WTiS2Te2 (P-6m2, No. 187) by PBE+D3(BJ) => cell volume per atom 20.6 Å^3/atom
WSe3 (Pm-3m) by LDA => mass per unit volume 6.117 g/cm^3, average nearest-neighbor distance 2.426 Å, cell length a 4.852 Å, mean bond length between the Se site and its 2 nearest neighbours 2.426 Å
ZrGeN2 (R-3m, No. 166) by PET-OMat-S (machine-learned potential) => G_Hill 83.10 GPa, isotropic Young's modulus in the Voigt–Reuss–Hill (VRH) scheme 207.6 GPa, second-order elastic constant C11 279.3 GPa, second-order elastic constant C12 73.03 GPa, second-order elastic constant C13 70.66 GPa, second-order elastic constant C33 256.5 GPa
LiNbO3-type NiTiO3 by r²SCAN => cell volume per atom 10.0 Å^3/atom [measured: NiTiO3 (R-3): volume = 10.08 Å³/atom (diffraction)]
GaAlN2 (P3m1, No. 156), biaxially strained by +2% in the (11-20) plane by SevenNet-0 (machine-learned potential) (remark: without LO-TO splitting) => ω_max(Γ) 642 cm-1
Sr2ZrSnO6 (P4/mmm, No. 123), cell parameters taken from Ba2ZrSnO6 by MACE-MPA-0 (machine-learned potential) (remark: without LO-TO splitting) => ω_max(Γ) 688 cm-1
SbGaSe2Te (Cm, No. 8), biaxially strained by -1% in the (100) plane by PBE+D3(BJ) => D(E) averaged from about 0.2 eV below to about 0.2 eV above EF 0.333 states/eV per atom, strain energy 1.306 meV atom⁻¹, ⟨σ∥⟩ (tension positive) -0.783 GPa
In4Te2SeS (P3m1, No. 156) by PBE+D3(BJ) (remark: doubtful: the gap is so narrow that the bands may be inverted) => electron band mass 0.06 m₀
Ti3MoAl8 (Imm2, No. 44), biaxially strained by -3% in the (001) plane by r²SCAN => D(E) averaged from about 0.4 eV below to about 0.4 eV above EF 0.465 states/eV per atom, strain energy 23.20 meV atom⁻¹, ⟨σ∥⟩ (tension positive) -8.290 GPa
Sb2Ge2Se2S3 (P3m1, No. 156) by rev-vdW-DF2 (remark: doubtful: the gap is so narrow that the bands may be inverted) => electron band mass 0.19 m₀
Pb3Se2Te (P-3m1), -0.75% biaxial strain in the (0001) plane by GFN1-xTB (tight binding) => strain energy 0.827 meV atom⁻¹, ⟨σ∥⟩ (tension positive) -0.640 GPa
TiCoGe (P-62m), -0.75% biaxial strain in the (0001) plane by PBEsol => D(E) averaged from about 0.2 eV below to about 0.2 eV above EF 0.819 states/eV per atom, highest spin moment of any atom 0.001 μB